Calculated properties

CsNaCa4SiAs2 in P2/m, (001)-oriented surface
functional: r²SCAN
surface energy: 0.08 J/m²

TaNbSi in P-62m
functional: r²SCAN
density: 10.24 g/cm³
cohesive energy: 6.87 eV/atom
states at Fermi level: 0.932 per eV per atom

Cs6Pb5InBr18 in P1, (11-1)-oriented surface
functional: r2SCAN+rVV10
surface energy: 0.24 J/m²

TiTaNbMo2Tc2 in Cmmm
functional: r²SCAN
density: 10.64 g/cm³
energy above competing phases: -10 meV/atom
cohesive energy: 6.52 eV/atom
states at Fermi level: 0.35 per eV per atom

Ag4BeAl2Si3O12 in P-42c
functional: G₀W₀@r2SCAN
theoretical excess of the least direct gap over the band gap by G0W0, before the exciton: 0.00 eV

Nb5Ga3Al18 in Cmmm
functional: r²SCAN
volume: 15.8 Å³ per atom

CsZr14Ga4Sn2Si8 in Immm, (001)-oriented surface
functional: r²SCAN
work function: 1.67 eV

Ca11Al14O32 in C2
functional: DD-RSH-CAM
theoretical band gap: 7.38 eV

CuGaO2 in Pna21
functional: HSE06
theoretical least direct gap: 1.74 eV
experiment: band gap 1.47 eV (powder, diffuse reflectance absorption edge)

InVO4 in Cmcm
functional: HSEsol
formation energy: -2.17 eV per atom

monoclinic NiWO4
functional: r2SCAN+U
shear modulus: 75 GPa
Young's modulus: 196 GPa

SrMg2N2 in P-3m1
functional: SCAN
net magnetic moment: 0.00 μB per atom

K15N16O16ClF32 in P1
functional: r2SCANh
density: 2.24 g/cm³
energy above competing phases: 17 meV/atom

Y2HfN2 in P63/mmc
functional: r²SCAN
density: 7.63 g/cm³
energy above competing phases: 149 meV/atom
cohesive energy: 6.28 eV/atom
states at Fermi level: 0.32 per eV per atom

Sc4RuPd3 in P4/mmm
functional: r²SCAN
volume: 17.4 Å³ per atom

powellite (CaMoO4)
functional: r2SCAN+rVV10
volume: 12.8 Å³ per atom
experiment: volume 12.99 Å³/atom (298 K, diffraction)

Ac5Mg2AlSi2N10 in P21/m, (001)-oriented surface
functional: HSE06, as a correction to r2SCAN+rVV10
ionisation energy by HSE06 at the most stable face: 2.95 eV
electron affinity by HSE06: 1.23 eV

CsNi25Sn5Te10 in P4/m
functional: r2SCAN+rVV10
elongation of the equilibrium shape: 1

Bi2O(SeO3)(SeO4) in C2/c
functional: HSE06+D3
net magnetic moment: 0.00 μB per atom

CaHgF4 in P4/mmm, (101)-oriented surface
functional: r2SCAN+rVV10
ionization potential: 7.90 eV

Mg4NiO5 in Fdd2
functional: r²SCAN
formation energy: -2.54 eV per atom

HfTa2SiB4 in P-6m2
functional: GGA-PBEsol
shear modulus: 159 GPa
Young's modulus: 397 GPa

Zr2Si3Se in Cmcm, (010)-oriented surface
functional: r²SCAN
remark: on (010), next to Se and Zr
barrier to splitting gaseous H2 in r2SCAN: 1.99 eV
transition-state energy for splitting H2 in r2SCAN: 1.99 eV
energy of H2's fragments side by side in r2SCAN: 1.72 eV

TaO2(NO3) in Immm
functional: HSE06
net magnetic moment: 0.00 μB per atom

Hf2SiN4 in Fd-3m
functional: GGA-PBEsol
net magnetic moment: 0.00 μB per atom

SrLu2Y9Zn2S10 in P4/nmm
functional: r²SCAN
density: 5.34 g/cm³
energy above competing phases: 52 meV/atom
cohesive energy: 5.25 eV/atom
states at Fermi level: 0.34 per eV per atom

Ac5Ni2Pd2In in P2/m
functional: r²SCAN
formation energy: -0.49 eV per atom

CsPt3Ga4 in P4/mmm
functional: r²SCAN
density: 8.99 g/cm³
energy above competing phases: 105 meV/atom
cohesive energy: 4.13 eV/atom
states at Fermi level: 0.35 per eV per atom

K3Pd8Hg in Cm
functional: r²SCAN
remark: the magnetic order is undecided
net magnetic moment: 0.04 μB per atom

Ca3Ir2 in R-3, (01-15)-oriented surface
functional: r²SCAN
work function: 2.70 eV

Y6ZrTe7 in R-3
functional: r2SCAN+rVV10
density: 6.34 g/cm³
energy above competing phases: 119 meV/atom
cohesive energy: 4.95 eV/atom
states at Fermi level: 0.58 per eV per atom

La2CdAs4 in Pm
functional: r²SCAN
shear modulus: 40 GPa
Young's modulus: 100 GPa